Calculated properties

When Sm2Fe4Co13 (#160) is calculated with PBE, the E_f is -0.1 eV/atom. We ran MACE-MPA-0 (machine-learned potential) on HfTi3O8 (P2) and found that its E_f is -3.3 eV/atom. We ran LDA on α-trisilicon tetranitride (#159) (remark: doubtful: it includes the strain energy of another functional's geometry) and found that its E_f is -1.5 eV/atom. In the lab, it shows a formation enthalpy of -828.7 kJ/mol, or -1.227 eV/atom (powder, 298.15 K, fluorine combustion calorimetry). When EuSrTi2O6 (#123) is calculated with PBEsol, the E_f is -3.3 eV/atom.